- TiGeSe in P4/nmm, uniaxial strain ε = +1% along [100]: BEEF-vdW computed Eg 0.00 eV
- Zr₂CoGe in P2₁/m, (010) biaxial strain, ε = -0.5%: GGA-PBEsol V/N 17.2 Å3/atom
- Cs₂TiBr₄I₂ in Immm: GGA-PBEsol computed direct gap Eg,dir 1.095 eV
- C₁₂H₆N₂O₂S in P2₁/c: r2SCAN+D4 V/N 10.8 Å3/atom [experiment: volume = 10.99 Å³/atom (120 K, diffraction)]
- V₃HfSSe₇ in Cm: HSE magnetic moment 0.28 μB per atom
- NiPS₃ in C2/m, uniaxial strain ε = +2% along [100]: rev-vdW-DF2 mh* (harmonic average over directions) 0.754 mₑ, largest atomic spin magnetic moment 1.046 Bohr magnetons, strain energy per atom 2.793 meV/atom, σ_uniaxial (tensile > 0) 2.553 GPa [experiment: unstrained NiPS3 (monoclinic layered honeycomb, C2/m): ordered moment = 1.05 μB (for Ni, quoted from earlier experiment)]
- Zr4PdPtNi2Si4 in Pm: TPSS (remark: doubtful: it includes the strain energy of another functional's geometry) E_form -0.80 eV per atom
- SnSiP₂ in I-42d: GGA-PBEsol V/N 20.7 Å3/atom
- Zr₂PdSi₂ in Immm, +3% strain along [010], no Poisson relaxation: r²SCAN mean nearest-neighbor separation 2.587 Å, distance from palladium to the closest atom in its first coordination shell 2.473 Å, longest Pd–X distance (X = first-shell neighbor) 2.473 Å
- Ti₂TaVGe₂ in Immm: HSEsol+SOC density of states N(E) averaged over approximately EF ± 0.2 eV 0.368 states/eV per atom
- Sn₂PSe₂ in R-3m, +1.6% strain along [11-20], no Poisson relaxation: vdW-DF-cx computed Eg 0.00 eV
- U₂NiCdSn₂ in P-6m2: AM05 density of states N(E) averaged over approximately EF ± 0.2 eV 1.605 states/eV per atom, spin polarization near the Fermi level 31.54 %, largest atomic spin magnetic moment 1.989 Bohr magnetons
- Mg₂CuAu₃Zn₁₀ in Cm: HSE (remark: doubtful: it includes the strain energy of another functional's geometry) E_form -0.17 eV per atom
- C₁₄H₁₆Cu₂N₈S₄ in P-1, at 0.5 GPa: CHGNet 0.3.0+D3(BJ) (machine-learned potential) (remark: without LO-TO splitting) highest phonon wavenumber at q = 0 (without LO–TO splitting) 3353 cm-1
- Ca₈Pd₅AuZn₂ in Fmm2, ordering with Fmm2 symmetry, 50% of pairs unlike: HSE computed Eg 0.00 eV
- Ru₂AgCu₅ in P3m1, uniaxial strain ε = +1.5% along [0001]: r²SCAN avg. transverse strain εT -0.329 %